Computed values

CsGaO2 [I-42d] | GW (G0W0 from r²SCAN) | computed band gap 5.82 eV
Cu3PdTaTe4 [R3m] | a learned potential, on a structure that the potential relaxed and DFT didn't | volume by a learned potential, on a structure that it relaxed and DFT didn't 23.33 Å³ per atom | formation energy by a learned potential, on a structure that it relaxed and DFT didn't -0.275 eV per atom | energy above rivals by a learned potential, on a structure that it relaxed and DFT didn't 61 meV per atom
LaRh2Ge7 [Cmmm] | DFT-r2SCAN | density 7.13 g/cm³ | energy above competing phases 130 meV/atom | cohesive energy 4.58 eV/atom | states at Fermi level 0.29 per eV per atom
LuTaN2 [R3m], temperature: 300 | Boltzmann equation in PET-MAD (on a structure that the potential relaxed and DFT didn't) | free path beyond which half of the heat is carried at 300 K by the Boltzmann equation in a learned potential 136.0 nm
CsY3S4 [R-3m] | DFT-r2SCAN | volume 24.9 Å³/atom
Zr3CdAl [Cmmm] | DFT-r2SCAN | density 6.55 g/cm³ | energy above competing phases 29 meV/atom | cohesive energy 4.63 eV/atom | states at Fermi level 0.71 per eV per atom
Rb2ScInO4 [P2/m], gap: HSE06 | the Bethe-Salpeter equation (on r²SCAN's bands, from HSE06's gap) | photon energy of the first bright exciton (counted from HSE06's gap) 4.15 eV
YScAu2Sn2 [P-4m2] | r²SCAN+rVV10 | computed band gap 0.17 eV
1T-silicon ditelluride | DFT-r2SCAN | magnetic moment 0.00 μB/atom
NaTlSe [P4/nmm] | DFT-r2SCAN | computed least direct gap 1.59 eV
ThRhAl [P-62m] | DFT-r2SCAN | phonon-limited resistivity at 300 K along the best direction in r2SCAN 29.72 μΩ cm
perovskite lanthanum tungsten nitride, temperature: 300, grain: 50 | DFT-r2SCAN | lattice thermal conductivity in its best direction at 300 K by the Boltzmann equation in r2SCAN 7.85 W/(m K) | lattice thermal conductivity in its worst direction at 300 K by the Boltzmann equation in r2SCAN 6.89 W/(m K) | ratio of the best direction's lattice thermal conductivity to the worst's at 300 K by the Boltzmann equation in r2SCAN 1.14 | mean lattice thermal conductivity with one isotope of each element at 300 K by the Boltzmann equation in r2SCAN 7.54 W/(m K) | mean width of the phonons, as a share of their frequency, at 300 K by the Boltzmann equation in r2SCAN 1.9 % | share of the lattice thermal conductivity that is tunnelling between modes at 300 K by the Boltzmann equation in r2SCAN 7 %
nickel diphosphide (NiP2) [Pnma] | DFT-r2SCAN | volume 14.9 Å³/atom [experimental value: NiP2 (C2/c): volume = 14.50 Å³/atom (diffraction)]
PdSeS [P213] | PBEsol with the coupling to phonons | Sommerfeld coefficient γ 10.12 mJ/(mol K²)
Ag2Sn [Cmcm] | DFT-r2SCAN | volume 19.8 Å³/atom
BaZnSb2 [I4/mmm] | r²SCAN, from the optical spectrum | plasma energy of the free electrons 3.44 eV
CsKTeO3 [P-3m1] | DFT-r2SCAN | volume 22.6 Å³/atom
Hf3Zr3N [R3] | DFT-PBEsol | rise of pressure for each kelvin at fixed volume and 300 K by PBEsol 2.39 MPa/K | absolute value of the change of pressure for each kelvin at fixed volume and 300 K by PBEsol 2.39 MPa/K
LiZrTe2 [R-3m] | DFT-HSE06 | magnetic moment 0.04 μB/atom
Si5H4 [Imm2] | DFT-r2SCAN | volume 15.7 Å³/atom
CsH [Cmcm] | r²SCAN+rVV10 | density 3.94 g/cm³ | energy above competing phases 16 meV/atom | cohesive energy 1.84 eV/atom [experimental value: CsH (Fm-3m): cohesive energy = 82.7 kcal/mol (298 K); CsH (rock salt, Fm-3m): density = 3.41 g/cm³ (X-ray density)]
ScNi4B [P6/mmm] | DFT-r2SCAN | spin polarisation of the current, negative for the minority spin 0.0 % | lowest plasma frequency of any direction 2.87 eV | highest plasma frequency of any direction 5.14 eV | resistivity times mean free path 14.2 10⁻¹⁶ Ω m² | resistivity times mean free path, along the best axis 8.2 10⁻¹⁶ Ω m² | resistivity times mean free path, along the worst axis 22.5 10⁻¹⁶ Ω m²
Lu2(CN2)Br4 [C2/m] | r²SCAN+D4 | formation energy -1.56 eV/atom
Ti2Sn [P6_3/mmc] | DFT-PBEsol | magnetic moment 0.00 μB/atom
Ge3Cl4F4 [C2] | r²SCAN+rVV10 | density 3.04 g/cm³ | energy above competing phases 33 meV/atom | cohesive energy 3.61 eV/atom
Ti2MoZnC2 [P-3m1] | DFT-r2SCAN | density 6.33 g/cm³ | energy above competing phases 89 meV/atom | cohesive energy 5.86 eV/atom | states at Fermi level 0.41 per eV per atom
KLi4Sb4 [Immm] | r²SCAN+rVV10, from the Fermi surface | mean plasma frequency 5.30 eV
Y2MgO4 [Fd-3m] | evGW0 from r²SCAN | least direct gap by evGW0 6.68 eV
Ti2TaCuCd [I4mm] | DFT-r2SCAN | volume 16.7 Å³/atom
Yb2ThS4 [I-42d] | DFT-r2SCAN | magnetic moment 0.00 μB/atom
KHg2ScO4 [C2/m] | DFT-r2SCAN | mean energy of the longitudinal polar phonons 55 meV | electronic permittivity behind the polarons 4.06 | static permittivity behind the polarons 8.9
half-Heusler ZrRhBi | DFT-r2SCAN | static dielectric constant 24.1